DFT results

HSE predicts that InGaSSe (P-6m2, No. 187) has a calculated widest gap near the Fermi level of 1.438 eV and a calculated gap between filled and empty levels of 1.438 eV.

PBE+D3(BJ) predicts that a neutral Al interstitial in LiAlS2 (R3m) (28-atom cell) has a calculated widest gap near the Fermi level of 1.768 eV and a calculated gap between filled and empty levels of 0.000 eV.

PBE+D4 gives the point defect Va_Ga^× (site 1 of 2) in Ga2AlSb3 (P3m1, No. 156) (24 atoms per supercell) a calculated widest gap near the Fermi level of 0.278 eV and a calculated gap between filled and empty levels of 0.000 eV.

When undoped MgLiP (cubic MgAgAs type (C1b, half-Heusler), F-43m) is measured, the band gap is 2.3 eV (powder, 300 K, UV-Vis diffuse reflectance). GGA-PBEsol predicts that the point defect Te_P (next to 3 Li and 6 Mg) in MgLiP (P-62m, No. 189) (with 16.7% tellurium) has a calculated widest gap near the Fermi level of 0.281 eV and a calculated gap between filled and empty levels of 0.000 eV.

GGA-PBE gives the point defect B_C (site 2 of 6) in HfSi5C6 (Pm, No. 6) (1 out of 12) a calculated widest gap near the Fermi level of 0.804 eV and a calculated gap between filled and empty levels of 0.000 eV.

LDA gives PbTiO3 (Cmm2) (under -2.4% of biaxial strain in the (110) plane) a calculated widest gap near the Fermi level of 1.671 eV and a calculated gap between filled and empty levels of 1.671 eV.

As measured, AlP (F-43m) has a band gap of 2.45 eV (300 K). optB86b-vdW+U gives 2H-AlP a calculated widest gap near the Fermi level of 1.950 eV and a calculated gap between filled and empty levels of 1.950 eV.

GGA-PBE predicts that ordered AlP0.5As0.5 (Cm, No. 8) has a calculated widest gap near the Fermi level of 1.467 eV and a calculated gap between filled and empty levels of 1.467 eV.